[PBE] wurtzite ZnS (P63mc), -0.5% uniaxial strain along [0001] (remark: without LO-TO splitting): top zone-centre optical mode = 324 cm⁻¹; vs lab value: unstrained ZnS (F-43m): highest zone-centre phonon = 277 cm⁻¹ (Raman scattering at room temperature)
[rVV10] NaHgB2C2 (P-3m1) (remark: without LO-TO splitting): top zone-centre optical mode = 776 cm⁻¹
[PBEsol] CaCdSi2O6 (C2/c) (remark: without LO-TO splitting): top zone-centre optical mode = 1036 cm⁻¹
[PET-OMAD-S (machine-learned potential)] ordered Si0.5Ge0.5 (P3m1), -1% uniaxial strain along [0001] (remark: without LO-TO splitting): top zone-centre optical mode = 475 cm⁻¹; vs lab value: Si0.5Ge0.5 (diamond-type random alloy, Fd-3m): highest zone-centre phonon = 490 cm⁻¹ (film, 300 K, Raman scattering)
[vdW-DF] MgCdSSe (R3m), +2.4% uniaxial strain along [0001] (remark: without LO-TO splitting): top zone-centre optical mode = 315 cm⁻¹
[PBE] In4SbAs2P (P-42m) (remark: without LO-TO splitting): top zone-centre optical mode = 268 cm⁻¹
[PET-OMAD-S (machine-learned potential)] Pt3Hg (Pm-3m), -0.8% biaxial strain in the (111) plane (remark: without LO-TO splitting): top zone-centre optical mode = 179 cm⁻¹
[PBEsol] Sc3GaAlN5 (Cm) (remark: without LO-TO splitting): top zone-centre optical mode = 693 cm⁻¹
[PBE+D3(BJ)] InTe (C2/m), on the lattice of InSe (remark: without LO-TO splitting): top zone-centre optical mode = 214 cm⁻¹
[PET-MAD-S 1.6 (machine-learned potential)] YHfRu2 (P4/mmm) (remark: without LO-TO splitting): top zone-centre optical mode = 210 cm⁻¹
[SevenNet-l3i5 (machine-learned potential)] Ni9Al2Ge (P4/mmm) (remark: without LO-TO splitting): top zone-centre optical mode = 313 cm⁻¹
[PBEsol] FeS, atomically thin sheet, on the lattice of FeSe (remark: doubtful; without LO-TO splitting): top zone-centre optical mode = 408 cm⁻¹
[r2SCAN] YGa2 (P6/mmm), +3% uniaxial strain along [0001] (remark: doubtful: differences from other cells or methods may come from unequal k-meshes, smearings or other settings; without LO-TO splitting): top zone-centre optical mode = 276 cm⁻¹
[PBE+U] SrCeO3 (P3m1) (remark: without LO-TO splitting): top zone-centre optical mode = 506 cm⁻¹
[r2SCAN] InAlO3 (R32) (remark: without LO-TO splitting): top zone-centre optical mode = 693 cm⁻¹
[CHGNet 0.3.0+D3(BJ) (machine-learned potential)] SiBr3 (C2/m) (remark: without LO-TO splitting): top zone-centre optical mode = 424 cm⁻¹
[MACE-MPA-0 (machine-learned potential)] Bi2Ga2Al2S9 (Pbam) (remark: without LO-TO splitting): top zone-centre optical mode = 391 cm⁻¹
[PBEsol] fluoroperovskite TlCaF3 (remark: without LO-TO splitting): top zone-centre optical mode = 420 cm⁻¹
[vdW-DF-cx] AlCu (P4/mmm), +0.75% biaxial strain in the (001) plane (remark: without LO-TO splitting): top zone-centre optical mode = 279 cm⁻¹
[PET-OMat-S (machine-learned potential)] Mg2AsBr (R3m), at 6 GPa (remark: without LO-TO splitting): top zone-centre optical mode = 360 cm⁻¹
[CHGNet 0.3.0+D3(BJ) (machine-learned potential)] Mg2SSe (P3m1) (remark: without LO-TO splitting): top zone-centre optical mode = 317 cm⁻¹
[MACE-MPA-0 (machine-learned potential)] Ga3Ti2AlO9 (P-3m1) (remark: without LO-TO splitting): top zone-centre optical mode = 903 cm⁻¹
[MACE-MPA-0 (machine-learned potential)] ordered AlP0.5Sb0.5 (P-4m2) (remark: without LO-TO splitting): top zone-centre optical mode = 360 cm⁻¹
[PET-OMat-S (machine-learned potential)] Mg3Zn2S3Se2 (Cm) (remark: without LO-TO splitting): top zone-centre optical mode = 345 cm⁻¹